At the DFT-PBEsol level, monoclinic Ti2Zr3Hf2N7 (C2/m) shows a formation energy of -1.9 eV/atom. At the DFT-r2SCAN level, cubic Sc4ZnMgO8 (F-43m) (uniaxially strained by +2.4% along [001]) shows a calculated energy band gap of 4.1 eV. According to DFT-PBEsol, ZnSc2O4 (Fd-3m) (+2% biaxial strain in the (001) plane) has a cell volume per atom of 12 Å3/atom. According to PET-OMAD-S (machine-learned potential), trigonal GaIn2P3 (P3m1) has a formation energy of -0.2 eV/atom. At the DFT-PBE level, BaSrTi2O6 (Amm2) (+1.2% shear strain between [010] and [001]) shows a calculated min. direct gap of 2.458 eV. When BaSrTi2O6 (alloy, Pm-3m) is measured, the smallest direct gap is 3.96 eV (film, optical transmittance). At the optB88-vdW level, AuSbS2 (C2/m) (at 1.5 GPa) shows a density of states at the Fermi level of 0.230 states/eV per atom and an average Fermi velocity of 8.024 10⁵ m/s. According to DFT-PBEsol, a sheet of CrGeTe3 (+1.2% biaxial strain in its plane) has a mean distance to the closest neighbouring atom of 2.594 angstrom, a thickness between the outermost atoms of 3.355 angstrom, a minimum first-shell distance around Te of 2.613 angstrom and a maximum first-shell Te–neighbour separation r_max of 2.738 angstrom. At the DFT-PBEsol level, InAgRb2Cl6 double perovskite (remark: doubtful) shows a hole eff. mass (directional harmonic avg.) of 0.598 m0. According to PBE+rVV10L, tetragonal PtCo6Mn (P4/mmm) (ε_biax = +1.5% in the (100) plane, all other strains zero) (remark: doubtful: the average over energy may be far from the value at the Fermi level itself, and can even change the other way) has a density of states within about 0.2 eV of the Fermi energy of 1.519 states/eV per atom and a DOS spin polarization near E_F of -28.16 %. According to DFT-r2SCAN, rhombohedral BiV3Sb (R-3m) (ε_biax = +1% in the (0001) plane, all other strains zero) has a calculated energy band gap of 0.0 eV. At the rev-vdW-DF2 level, trigonal Mo2Zr2Se3Te5 (P3m1) (in the W2Mo2Se3Te5 lattice) shows a density of states within about 0.4 eV of the Fermi energy of 0.501 states/eV per atom. According to DFT-PBE, cubic Li4Nb3Ti (Im-3m) (-3% biaxial strain parallel to (111)) has a cell volume per atom of 15 Å3/atom.